Compound	Symmetry	Case	Method	Remark	Result	measured
VRuCoGa	F-43m	(110) surface, 4.1 Å film	DFT (r2SCAN)	doubtful	work function 4.63 eV	-
MnNaRb₂H₆	P3̄m1	-	rev-vdW-DF2	doubtful: the gap is so narrow that the bands may be crossed or inverted	computed Eg 0.05 eV	-
HfZrN2	Pmmn	-	DFT-PBEsol	-	cell volume per atom 11.6 A^3/atom	-
ordered Ga₀.₅Al₀.₅P (100) surface	C2/m	6.4 Å film	hybrid DFT (HSE06)	-	avg. NN distance rNN 2.288 Å; min. internuclear distance 2.287 Å	-
Cr₂Ti₆C₃N₅	P1	neutral carbon vacancy (V_C) (site 2 of 3), 32-atom cell, from the pure elements	DFT-PBEsol	-	E_f 0.72 eV	-
Ga₇Te₁₀	R32	silver replacing tellurium (Ag_Te) (site 2 of 5), 1 in 20	hybrid DFT (HSE06)	-	computed maximum bandgap in the neighbourhood of the Fermi energy 1.148 eV; computed energy of the lowest unoccupied state relative to the highest occupied state 0.000 eV	-
zinc-blende cadmium selenide	-	-	GLLB-SC	-	electron effective mass 0.09 m₀	CdSe (F-43m): electron mass = 0.119 m_e (film, doped, 10.5 nm, 4.2 K, cyclotron resonance)
AlAu₂Hf₃	Fd3̄m	copper replacing gold (Cu_Au), 1 in 8	DFT (r2SCAN)	-	substitution energy E_sub 0.52 eV	-